Formula; Space group; Case; Method; Remark; Computed band gap [eV]; observed
Ca2F6Ti; P-1, triclinic; -; DFT-r2SCAN; -; 0.1; -
Cd4Hg2Te7Tl2; Cm, monoclinic; -; an optimally tuned hybrid with spin-orbit coupling; -; 1.2; -
post-perovskite magnesium metagermanate; Cmcm, orthorhombic; -; DD-RSH-CAM with spin-orbit coupling; -; 6.2; MgGeO3 (Pbca): optical gap = 5.68 eV (polycrystal, 295 K, diffuse reflectance)
CaLaPo4Y; Cm, monoclinic; -; DFT-HSE06; -; 1.3; -
O6RuW; P21, monoclinic; -; r²SCAN+rVV10; -; 0.0; -
AlGeMn4Sn; P6/mmm, hexagonal; -; DFT-r2SCAN; -; 0.0; -
Sr3VO5; P4/ncc; -; DFT-HSE06; -; 2.5; -
β-manganese gallium sulfide; -; -; DFT-HSE06; -; 3.2; MnGa2S4 (I-4): band gap = 3.47 eV (single crystal, in the basal plane, spectroscopic ellipsometry)
AuCl3Rb; I4/mmm, tetragonal; -; HSEsol; -; 1.3; -
BiIrO6Sc; Pnc2, orthorhombic; -; r²SCAN+rVV10; -; 0.0; -
Cu2O5V; P-1, triclinic; -; DFT-r2SCAN; -; 0.2; -
Ba2BeO5Sr2; Cmcm, orthorhombic; -; DFT-r2SCAN; -; 2.5; -
PbSn6GeS8; R3; no spin; r²SCAN+rVV10; -; 1.5; -
boron diselenide; Pnma, orthorhombic; -; DFT-r2SCAN; -; 2.0; -
Fe6Li9O32P8V; Pm, monoclinic; -; DFT-HSE06; -; 2.1; -
ErFeZn2; P-3m1; -; DFT-r2SCAN; 4f levels left out; 0.0; -
Li4Nb2Ni3O16Pb3; P1, triclinic; -; r²SCAN+U; -; 1.6; -
Li2BeCl4; I-4; -; DFT-r2SCAN; -; 6.8; -
GeS2Sn; P21, monoclinic; -; HSE06 with spin-orbit coupling; -; 2.1; -
half-Heusler RhSbTi; F-43m, cubic; -; DFT-HSE06; -; 1.5; -
LiNaS; P-62m, hexagonal; -; DFT-HSE06; -; 4.2; -
Al5Mn2; P63/mmc, hexagonal; -; DFT-r2SCAN; -; 0.0; -
BePtSe3; C2/m, monoclinic; -; r²SCAN+rVV10; -; 0.0; -
CmPS3; P21/m; -; DFT-r2SCAN; -; 1.5; -
Mo4Se14Zr3; P312, trigonal; -; DFT-HSE06; -; 0.7; -
Li4HfF8; Pnma; -; DFT-HSE06; -; 9.4; -
AlGaNi3; C2/m, monoclinic; -; DFT-HSE06; -; 0.0; -
potassium peroxodicarbonate; P21212, orthorhombic; -; GW (G0W0 from r²SCAN); -; 8.9; -
kesterite Ag2S4SiZn; -; -; DFT-HSE06; -; 2.9; Ag2S4SiZn (Pc): optical gap = 3.28 eV (at an unstated temperature, by diffuse reflectance spectroscopy)
Rb4S3Se; Cmmm, orthorhombic; start: HSE06; GW (G0W0 from HSE06); -; 4.0; -
FrNdCdPo2Te; Cmcm; start: r²SCAN; GW (G0W0 from r²SCAN); 4f levels left out; 2.2; -
ZnIn2Te4; I-4; -; r²SCAN+rVV10; -; 1.4; band gap = 1.4 eV (indirect, photoconductivity)